First-principles data

| Formula | Space group | Theory | Mean atomic volume [Å³ per atom] | expt. |
|---|---|---|---|---|
| AgCuCdGeSe4 | C2 | r2SCAN | 24.7 | - |
| ordered LaTa$_{0.5}$Nb$_{0.5}$O$_{4}$ | C2 | optB88-vdW | 14.0 | - |
| Cd$_{2}$Dy | P6/mmm | r2SCAN | 25.0 | - |
| fluorite O$_{2}$Pa | - | r2SCAN+D4 | 13.3 | volume 13.90 Å³/atom (diffraction) |
| GaRu$_{2}$ | P2$_{1}$/m | r2SCAN | 13.5 | - |
| ordered ZrRhSb$_{0.75}$As$_{0.25}$ | P$\bar{4}$3m | r2SCAN | 20.3 | - |
| Cr$_{3}$N$_{4}$Ta$_{4}$W | I4mm | r2SCAN | 11.4 | - |
| MnSn$_{4}$Te$_{5}$ | I4 | MACE-MPA-0 (machine-learned potential) | 31.2 | - |
| MoW$_{6}$ | I4/mmm | PBEsol | 15.6 | - |
| Nb$_{2}$TaW$_{6}$ | C2/m | PBEsol | 16.2 | - |
| INaNiO$_{6}$ | P312 | r2SCAN | 12.2 | - |
| RuSc$_{2}$Sn | P4/mmm | r2SCAN+SOC | 19.5 | - |
| SrAs2Se4 | P1 | PBEsol | 27.9 | - |
| CuIr | Pmmn | PBEsol | 13.0 | - |
| Br$_{4}$InK$_{3}$ | I4/mmm | HSE06 | 37.1 | - |
| Sc2NiIn2Sn4 | Cmmm | PET-MAD-S 1.6 (machine-learned potential) | 22.1 | - |
| Ta$_{6}$V$_{7}$ | R$\bar{3}$m | PBEsol | 15.3 | - |
| ordered SnS$_{1.5}$Te$_{0.5}$ | C2/m | r2SCAN+D3(BJ) | 25.6 | - |
| PRuS | P2$_{1}$/c | SevenNet-l3i5 (machine-learned potential) | 15.2 | - |
| MgSnBi2 | I-42d | PBEsol | 37.3 | - |
| TaPd8 | I4/mmm | EAM (force field) | 15.1 | - |
| GaMgSc | F$\bar{4}$3m | r2SCAN | 22.3 | - |
| ordered PbSe$_{0.4}$Te$_{0.6}$ | Immm | r2SCAN | 32.7 | - |
| PtSnU | P$\bar{6}$2m | PBEsol | 21.3 | PtSnU (F-43m): volume 24.14 Å³/atom (diffraction) |